Computed values

Formula	Space group	System	Method	Remark	Result	observed
HfZr2O6	C2	-	GGA-PBEsol	-	electron effective mass m* 0.63 m0	-
alpha-Sn	Fd-3m	uniaxial [001] strain of +1.6%	PET-OMAD-S (machine-learned potential)	-	E_strain 1.029 meV per atom; σ_uniaxial (tensile > 0) 0.579 GPa	-
IrCoAl2	P4/mmm	-	GGA-PBEsol	-	lattice parameter along the a axis 2.923 Å; unit-cell edge length c 5.789 Å; density 10.25 g/cc; mean NN distance 2.498 Å; shortest Al–neighbor distance in the first coordination shell 2.473 Å; maximum distance from Al to its first-shell neighbors 3.074 Å	-
Hg2PCl	P3m1	-	GGA-PBE	doubtful	Fermi velocity averaged over the Fermi surface 3.692 10⁵ m/s	-
MnFePt2Ni4	C2/m	uniaxial [001] strain of +2.25%	GGA-PBE	-	calculated energy band gap 0.00 eV	-
TiTa6	R-3	+2.25% equibiaxial strain in (0001)	GGA-PBEsol	-	DOS within ~0.2 eV of EF 1.480 states/eV per atom; average in-plane stress (tensile positive) 5.375 GPa	-
BaSrScTaO6	P4/nmm	-	MACE-MPA-0 (machine-learned potential)	-	ω_max(Γ) of the simulation cell 801.4 1/cm; energy relative to the ordered F-43m structure -3.519 meV per atom	-
Mo3P	I-42m	uniaxial [001] strain of -1.5%	GGA-PBE	doubtful: it includes the strain energy of another functional's geometry	E_strain 8.329 meV per atom	-
Ta2VC3	C2/c	-	r²SCAN	-	E_f -0.65 eV per atom	-
BaSrNb2O6	P4/mmm	pressurized to 10 GPa	CHGNet 0.3.0 (machine-learned potential)	-	V/N 13.3 Å³/atom	-
α-GaN	-	+2.4% equibiaxial strain in (0001)	GGA-PBE	without LO-TO splitting	highest-frequency Γ mode without LO–TO splitting 637 1/cm	unstrained GaN (P63mc): highest zone-centre phonon = 692 cm⁻¹ (300 K, inelastic x-ray scattering)
rock-salt ScN	-	-	WC	-	B0 213 GPa	bulk modulus = 221 GPa (powder, synchrotron XRD in a diamond anvil cell to 53.9 GPa)
Ba2HfZrO6	P4/mmm	-	DFT-LDA	-	calculated minimum vertical band gap 3.390 eV	-
In3AsSb2	Imm2	uniaxial [100] strain of -1.5%	HSE	doubtful: the step to a band edge, which was taken from another method's bands, may not hold here	calculated energy band gap 0.00 eV	-
WMoO6	-	ultrathin sheet, -1% in-plane uniaxial strain perpendicular to the shortest lattice vector	HSE06@PBE	doubtful	ionisation energy 9.83 eV	-
Co6TiSiGe5	P6mm	uniaxial [0001] strain of -1.5%	GGA-PBEsol	-	mean ε_trans 0.465 %	-
ScInN2	Cmmm	-	GGA-PBEsol	-	V/N 11.9 Å³/atom	-
Ge2ScSbTe5	Cm	-	rev-vdW-DF2	-	E_f -0.39 eV per atom	-
NbRuSi	F-43m	-	GGA-PBEsol	-	B0 199 GPa	-
AlGaAs2	P1	-	GGA-PBEsol	-	V/N 23.0 Å³/atom	-
BaSrTi2O6	P4/mmm	uniaxial [001] strain of +1.6%	AM05	-	calculated energy band gap 1.70 eV	Ba0.5Sr0.5TiO3 (alloy, Pm-3m): optical gap = 3.2 eV (film, spin-coated at 8000 rpm on Si(100), annealed 850 C, reflectance Tauc plot)
KLiO2	P63/mmc	-	GGA-PBEsol	-	electron effective mass m* 0.87 m0	-
WZ GaAs	-	uniaxial [0001] strain of +1.2%	GW (G0W0@PBE)	-	calculated minimum vertical band gap 0.841 eV	unstrained GaAs (sphalerite, F-43m): band gap = 1.42 eV (298 K)
Ru4HfNbSi4	P4/mmm	-	r²SCAN	-	V/N 15.1 Å³/atom	-
GaP	R-3m	-	DFT-LDA	-	lattice parameter along the a axis 3.798 Å; unit-cell edge length c 18.91 Å; density 4.246 g/cc; mean NN distance 2.273 Å; shortest Ga–neighbor distance in the first coordination shell 2.349 Å; maximum distance from Ga to its first-shell neighbors 2.420 Å	GaP (F-43m): density = 4.13 g/cm³ (theoretical density)
1T-HfSe2	P-3m1	-1% uniaxial strain along [11-20]	PET-OMat-S+D3(BJ) (machine-learned potential)	-	E_strain 0.826 meV per atom; σ_uniaxial (tensile > 0) -1.111 GPa	-
Ge3Si3N8	Pm	+2% equibiaxial strain in (100)	PW91	-	calculated energy band gap 2.69 eV	-
Ge3Si	P-6m2	uniaxial [0001] strain of -1%	GGA-PBEsol	-	V/N 22.0 Å³/atom	-
B2 NiAl	Pm-3m	-	AM05	-	longitudinal sound velocity vl (polycrystalline) 6.806 km/s; polycrystalline transverse sound velocity 3.627 km/s; Debye temperature derived from elastic moduli 530.2 K	-
rock-salt InN	-	pressurized to 12 GPa	GGA-PBEsol	-	V/N 11.8 Å³/atom	InN (P63mc) at ambient pressure: volume = 15.39 Å³/atom (diffraction)
MgO	Fm-3m	+3% biaxial strain in the (111) plane	LAK	-	calculated minimum vertical band gap 5.231 eV	unstrained MgO (Fm-3m): band gap = 7.8 eV (direct)
ZrSi5N8	I-4	uniaxial strain ∥ [100]: +1.6%, transverse dimensions constant	GGA-PBE	-	E_strain 2.322 meV per atom; σ_uniaxial (tensile > 0) 4.365 GPa	-